Computed values

* Si2O3(SO4) (space group C2): HSE mean atomic volume 15.0 Å3/atom
* cubic calcium dihydride (space group Fm-3m): GGA-PBE mean atomic volume 13.3 Å3/atom [measured: CaH2 (Pnma): volume = 12.25 Å³/atom (150 K, diffraction)]
* hexagonal Gd3Sc2Sn3 (space group P6_3/mcm): r²SCAN mean atomic volume 27.0 Å3/atom
* hexagonal Cs6AuSbTe (space group P-6): r²SCAN+rVV10 mean atomic volume 49.7 Å3/atom